We ran r²SCAN on Ge1 N1 Na1 in P6<sub>3</sub>mc and found that its formation energy is -0.23 eV/atom. We ran r2SCAN+rVV10 on As7 In24 Ir1 Se48 in P1 and found that its density is 5.53 g/cm³, its decomposition energy (negative if stable) is 49 meV per atom and its energy of cohesion is 3.28 eV/atom. We ran r²SCAN on Pd2 Ta5 in I4/mmm and found that its formation energy is -0.08 eV/atom. We ran r²SCAN on B3 O6 Sb1 in C2 and found that its G is 40.1 GPa and its E is 98.2 GPa. When Cu5 Zn8 in I-43m is calculated with GGA-PBEsol, the average volume per atom is 12.7 Å³/atom. In the lab, it shows a volume of 13.46 Å³/atom (diffraction). We ran r2SCAN, against HSE06's band edges on Al-site Mg (Mg<sub>Al</sub>) in Al2 Hf1 O5 in Cmcm and found that its acceptor ionisation energy (E<sub>A</sub> − E<sub>V</sub>) is 1.37 eV and its distance of the deepest charge transition level from the closer band edge is 1.37 eV. When α-SrCN<sub>2</sub> is calculated with r2SCAN+rVV10, the net magnetic moment μ is 0.00 μB/atom. We ran the Wannier-Mott model (on r2SCAN's masses and permittivity) on brownmillerite Ba<sub>2</sub>In<sub>2</sub>O<sub>5</sub> (remark: by the Wannier-Mott model) and found that its calculated binding energy of the exciton associated with the optical gap is 0.16 eV. We ran r2SCAN+rVV10 on Ac2 Sn1 Te1 in I4<sub>1</sub>/amd and found that its density is 7.47 g/cm³, its decomposition energy (negative if stable) is -17 meV per atom, its energy of cohesion is 4.79 eV/atom and its Fermi-level density of states is 0.13 per eV per atom. We ran r2SCAN+rVV10 on S1 Se4 Zn5 in R3m and found that its G is 31 GPa and its E is 80 GPa. We ran r2SCANh on Ge2 Te3 in P-31m and found that its formation energy is -0.03 eV/atom. When Be1 Li1 P1 in P4/nmm is calculated with r²SCAN, the average volume per atom is 13.1 Å³/atom. When it is measured, the volume is 13.15 Å³/atom (diffraction). When La3PtI3 in I4132 is calculated with HSE, the calculated VBM–CBM gap is 0.00 eV. We ran GGA-PBEsol on N3 Sc2 Ti2 in C2/m and found that its average volume per atom is 11.6 Å³/atom. We ran HSE on La8Sc7VO24 in P-1 (remark: the magnetic order is undecided) and found that its net magnetic moment μ is 0.05 μB/atom. We ran r2SCAN+rVV10 on the (11-20) Ca1 P1 surface in P-62m (remark: from the mean of two faces 0.5 eV apart) and found that its EA (semi-local DFT) is 1.16 eV and its depth of the valence band maximum below the vacuum level in semilocal DFT is 1.75 eV. We ran r²SCAN on AgCr3O8 in C2/m and found that its bulk modulus is 54 GPa. When C1 Ga1 Zr3 in Pm-3m is calculated with r²SCAN, the average volume per atom is 18.2 Å³/atom. When CdZn3O4 in P3m1 is calculated with r²SCAN, the formation energy is -1.48 eV/atom. When Ag1 Cu1 Hg1 S4 Si1 in Pc is calculated with r²SCAN, the net magnetic moment μ is 0.00 μB/atom. We ran r²SCAN on BiPd2Te3 in P-3m1 and found that its average volume per atom is 25.7 Å³/atom. When ZrSnS3 in Pnma is calculated with r²SCAN, the average volume per atom is 25.0 Å³/atom. Experimentally, it has a volume of 23.63 Å³/atom (295 K, diffraction). When Mo1 O2 V1 in Pc is calculated with r2SCAN+U+rVV10, the density is 5.96 g/cm³ and the decomposition energy (negative if stable) is 237 meV per atom. We ran the study of doping limits (r2SCAN, against HSE06's band edges) on half-Heusler LiMgSb in F-43m and found that its n-type Fermi-level pinning position below the conduction band edge is 0.131 eV and its p-type pinning level E<sub>pin</sub> − E<sub>VBM</sub> is 0.12 eV. When the (110) B2 RhZn surface is calculated with r²SCAN, the electron work function is 4.84 eV. We ran r²SCAN on the (001) Mg2 Mn1 Pd5 surface in Pbam and found that its specific surface energy is 1.44 J/m2. When Ca3 O7 Pb2 in Cmc2<sub>1</sub> is calculated with r²SCAN, the average volume per atom is 14.2 Å³/atom. When BiSb3 in R-3m is calculated with HSE06 with spin-orbit coupling, the calculated VBM–CBM gap is 0.00 eV. We ran r²SCAN on Dy2PtSi3 in Fmmm and found that its average volume per atom is 19.3 Å³/atom. When F5 Ga1 Mn1 in C2/c is calculated with HSE, the calculated VBM–CBM gap is 4.84 eV. We ran r²SCAN on the (210) Bi17 Nb1 O36 Y6 surface in P1 (remark: perhaps lowered by a distortion) and found that its specific surface energy is 0.46 J/m2. When a K interstitial (K<sub>i</sub>) in cinnabar (HgS) is calculated with r2SCAN+rVV10, against HSE06's band edges, the E<sub>C</sub> − E<sub>D</sub> is 0.31 eV and the acceptor ionisation energy (E<sub>A</sub> − E<sub>V</sub>) is 1.92 eV.